DFT results

According to HSE06, delafossite ScCuO2 [R-3m] (ε_biax = +3% in the (11-20) plane) has a theoretical bandgap of 3.61 eV. As measured, unstrained ScCuO2 (3-layer polytype, R-3m) has an optical gap of 3.88 eV (powder, UV-vis absorption spectra). According to HSE06, CaCePd2As2 [Pnnm] has a theoretical bandgap of 0.51 eV.